1. Cu$_2$NiO$_2$ [C2/c], udud magnetic order: DFT (r2SCAN) highest spin magnetic moment among all atomic sites 1.522 Bohr magnetons, total energy relative to the ferromagnetically initialised calculation 18.86 meV per Ni atom
2. Cu$_2$CdO$_4$ [I4$_1$/a], under biaxial strain of +3% in the (001) plane, other dimensions fixed: hybrid DFT (HSE06) average nearest-neighbour interatomic distance 1.922 angstrom, shortest Cu nearest-neighbour distance 1.840 angstrom, distance from copper to the furthest atom in its first coordination sphere 1.841 angstrom
3. CuNi$_2$IO$_6$ [R3]: HISS highest spin magnetic moment among all atomic sites 1.779 Bohr magnetons
4. Zr$_3$Ti$_3$N [P1], pressure: 4.5 GPa: DFT (PBEsol) average volume per atom 16.8 Å³ per atom
5. InAl$_3$STe$_5$ [Cm], pressure: 1.5 GPa: r²SCAN+rVV10 average volume per atom 28.3 Å³ per atom
6. Pd2AlSn [P21/c], -2.4% uniaxial strain along [001]: hybrid DFT (HSE06) (remark: doubtful) energy relative to the unstrained structure 3.571 meV per atom
7. CrC [Fm$\bar{3}$m], (001) biaxial strain, ε = -3%: AM05 net magnetic moment μ 0.00 μB per atom
8. WNi$_4$ [I4/m], (110) biaxial strain, ε = +1.5%: PET-OMAD-S (machine-learned potential) average volume per atom 11.4 Å³ per atom [observed: unstrained WNi4 (I4/m): volume 11.67 Å³/atom (diffraction)]
9. AlBiS [Cmc2$_1$]: rev-vdW-DF2 DOS near E$_F$ (about ±0.2 eV) 0.144 states/eV per atom
10. Li$_6$TaBiO$_8$ [Fmm2]: GW (G0W0@PBEsol) calculated E$_g$ 4.29 eV
11. TiVMo2N2 [Amm2]: r²SCAN+SOC DOS near E$_F$ (about ±0.2 eV) 0.588 states/eV per atom
12. Cu4IrNiAl6 [P4mm]: DFT (r2SCAN) D$_{calc}$ 7.213 g/cm^3, average nearest-neighbour interatomic distance 2.540 angstrom, length of lattice vector a 2.946 angstrom, length of lattice vector c 17.69 angstrom, mean radius of the first coordination shell around the copper site 2.664 angstrom
13. MoPd$_7$ [P$\bar{6}$m2]: DFT (PBEsol) DOS near E$_F$ (about ±0.2 eV) 0.903 states/eV per atom, modulus of rigidity (Hill average) 71.32 GPa, E$_{Hill}$ 193.3 GPa, c$_{11}$ 331.1 GPa, c$_{12}$ 173.7 GPa, c$_{13}$ 154.5 GPa
14. Cu$_2$TiSe$_2$Te [Imm2], (001) biaxial strain, ε = +3%: hybrid DFT (HSE06) average volume per atom 24.2 Å³ per atom
15. Co$_3$AgSn$_3$ [Cm]: DFT (PBEsol) ΔE$_f$ 0.06 eV per atom
16. Ru$_4$Pd$_4$Ni [I4/mmm]: MACE-MPA-0 (machine-learned potential) modulus of rigidity (Hill average) 95.07 GPa, E$_{Hill}$ 245.0 GPa, c$_{11}$ 321.9 GPa, c$_{12}$ 93.92 GPa, c$_{13}$ 152.6 GPa, c$_{33}$ 301.0 GPa